Computed values

compound; symmetry; case; expt.; functional; mean atomic volume [Å^3/atom]
Cl8InK2Tl; I-4; -; -; r2SCAN+rVV10; 29.2
As4IKO6; P6/mmm; -; volume = 18.45 Å³/atom (diffraction); PBEsol; 18.5
Hf2S; P63/mmc; +1.2% uniaxial strain along [11-20]; -; LDA; 18.5
Ag2CdSnS4; I-42m; -; -; PBEsol; 23.8
CuMg2Ti; I4/mmm; -; -; BLYP; 18.3
BrI7Mo2O2; P1; -; -; r2SCAN+rVV10; 29.9
As2Sn2Te5; P-3m1; -2% biaxial strain in the (0001) plane; -; rVV10; 30.8
MgBeZnTe3; P3m1; -; -; LDA; 26.6
orthorhombic LaInO3; Pnma; -1.5% uniaxial strain along [100]; unstrained LaInO3 (Pnma): volume = 13.97 Å³/atom (295 K, diffraction); r2SCAN0; 13.8
CsGaH4; F-43m; -; -; HSE06; 21.1
CoITe; Pmmn; +0.8% uniaxial strain along [100]; -; rVV10; 27.1
Hf4PtZn; Cmmm; -; -; r2SCAN; 19.4
ordered In0.75Al0.25N; P-43m; -1% biaxial strain in the (001) plane; -; PET-MAD-S 1.6 (machine-learned potential); 14.0
LuNi4Sn; Cmmm; -; LuNi4Sn (F-43m): volume = 14.18 Å³/atom (diffraction); WC; 14.4
ordered LaTe0.5S0.5; R-3m; -; -; r2SCAN; 29.7
mercury telluride (HgTe); P42/mnm; -; HgTe (F-43m): volume = 34.01 Å³/atom (diffraction); PBEsol+D3(BJ); 35.2